Calculated properties

We ran AFQMC on cohesion (against r²SCAN+rVV10) on ordered Mg0.75Zn0.25S in P-43m, cubic and found that its AFQMC correction to the cohesive energy is -0.11 eV/atom.
We ran the RPA on the bulk modulus (on r²SCAN's orbitals) on SnSr2O4 in Cmce, orthorhombic and found that its random phase approximation (RPA) bulk modulus B is 126.8 GPa. When SnSr2O4 (I4/mmm) is measured, the bulk modulus is 122 GPa (powder, synchrotron XRD in a diamond anvil cell).
We ran DFT (r2SCAN) on Y2FeRh3 in P63/mmc and found that its crystallographic density Dx is 8.57 g cm⁻³, its energy relative to the most stable decomposition products is 36 meV atom⁻¹, its cohesive energy (E_coh) is 5.52 eV/atom and its DOS(EF) is 0.62 per eV per atom.
We ran DFT (r2SCAN) on Cu5Ba10O17 in Immm, orthorhombic and found that its theoretical E_gap is 0.0 eV.
We ran DFT (r2SCAN) on ZnCoSc2 in P4/mmm, tetragonal and found that its compression modulus is 88 GPa.
We ran hybrid DFT (HSE06) on VLaOTe2 in C2/m, monoclinic and found that its theoretical E_gap is 0.0 eV.
We ran DFT (r2SCAN) on Cd2TiO4 in P4322 and found that its compression modulus is 147 GPa.
We ran DFT (r2SCAN) on TiV2C2 in R-3m and found that its crystallographic density Dx is 5.46 g cm⁻³, its energy relative to the most stable decomposition products is 8 meV atom⁻¹, its cohesive energy (E_coh) is 6.59 eV/atom and its DOS(EF) is 0.29 per eV per atom.
When a (110)-oriented BeCa2N2 surface in I4/mmm, tetragonal is calculated with DFT (r2SCAN), the IP is 3.7 eV.
When YNaCl4 in P-1, triclinic is calculated with r²SCAN+rVV10, the mean atomic volume is 24 A^3/atom.
When orthorhombic CoLa2O4 is calculated with DFT (r2SCAN), the compression modulus is 137 GPa.
We ran r²SCAN+U on CrF3 in R-3c, rhombohedral and found that its mean atomic volume is 12 A^3/atom.
We ran r²SCAN+rVV10 on Cd2CaO3 in Imm2, orthorhombic and found that its crystallographic density Dx is 5.25 g cm⁻³, its energy relative to the most stable decomposition products is 175 meV atom⁻¹ and its cohesive energy (E_coh) is 4.05 eV/atom.
We ran DFT (r2SCAN) on HfMgO3 in R3c, rhombohedral and found that its mean atomic volume is 11 A^3/atom.
When Sn2In2Co3 in Immm, orthorhombic is calculated with DFT (r2SCAN), the ΔEf is 0.1 eV/atom.
When tetragonal Rh2CuO4 is calculated with DFT (r2SCAN), the elastic shear modulus is 48 GPa and the E-modulus is 131 GPa.